DFT results

1. Heusler Ru$_{2}$TiSn (space group Fm$\bar{3}$m): r²SCANh theoretical min. direct gap 0.68 eV
2. Sn$_{4}$As$_{3}$ (space group R$\bar{3}$m): r²SCAN+D4 lattice parameter along the a axis 4.093 Å, unit cell dimension c 36.153 Å; vs experimental value: a = 4.087, c = 36.045 Å (X-ray diffraction)
3. Y$_{3}$Ga$_{5}$O$_{12}$ (space group Ia$\bar{3}$d): rev-vdW-DF2 theoretical min. direct gap 3.44 eV; vs experimental value: band gap 6.6 eV (garnet, 298 K)
4. RTP (RbTiO(PO$_{4}$)): PBE0 c$_{33}$ 165 GPa, c$_{44}$ 57.0 GPa, c$_{66}$ 48.4 GPa
5. 3C-SiC (space group F$\bar{4}$3m), r2SCAN-optimized structure: AFQMC, under hydrostatic pressure (remark: in a supercell of 8 atoms, carried to the infinite crystal by the RPA) bulk elastic modulus 228 GPa; vs experimental value: bulk modulus 221 GPa (zinc-blende (B3, 3C), powder, 300 K, in situ synchrotron XRD)
6. rock-salt BaSe (space group Fm$\bar{3}$m): RPBE lattice parameter along the a axis 6.748 Å; vs experimental value: a = 6.59 Å (powder, X-ray diffraction)
7. tetragonal TlInTe$_{2}$ (space group I4/mcm), r2SCAN+rVV10 optimized structure: HISS theoretical min. direct gap 1.19 eV
8. CsCl-type NiAl: optB86b-vdW orientation-averaged shear modulus G 74.6 GPa, orientation-averaged Young's modulus 195 GPa, aggregate Poisson's ratio 0.305, c$_{11}$ 216 GPa, c$_{12}$ 142 GPa, c$_{13}$ 142 GPa; vs experimental value: shear modulus 71.5 GPa (B2, 298 K), Young's modulus 206 GPa (B2), Poisson's ratio 0.318 (ultrasonic pulse-echo), C11 212 GPa, C12 143.2 GPa (B2)
9. La$_{4}$FeSb$_{2}$S$_{10}$ (space group Pbcm), r2SCAN-optimized structure: r²SCAN0 theoretical min. direct gap 2.93 eV
10. Zn$_{2}$Mo$_{3}$O$_{8}$ (space group P6$_{3}$mc): revTPSS lattice parameter along the a axis 5.771 Å, unit cell dimension c 10.004 Å; vs experimental value: a = 5.782, c = 9.934 Å (293 K, diffraction)
11. YB$_{4}$ (space group P4/mbm): BLYP V/N 10.4 Å³/atom; vs experimental value: volume 10.16 Å³/atom (diffraction)
12. InF$_{3}$ (space group R$\bar{3}$c): PBEsol V/N 15.2 Å³/atom; vs experimental value: volume 15.19 Å³/atom (diffraction)